When Co₄Ta₂O₉ in P3̄c1 is calculated with PBE+U, the largest atomic spin magnetic moment is 2.730 μ_B. Experiment gives it an ordered moment of 2.74 μB (single crystal, for Co, single-crystal neutron diffraction at 15 K).
When V₆Ru₁₆AsP₆ in Fm3̄m is calculated with DFT-PBE, the largest atomic spin magnetic moment is 0.000 μ_B.
When TiHf₂NbO₈ in P2 is calculated with DFT-HSE06, the largest atomic spin magnetic moment is 0.783 μ_B.
When Cs₄Rb₂Co₂O₅ in C2/m is calculated with DFT-r2SCAN, the largest atomic spin magnetic moment is 2.450 μ_B.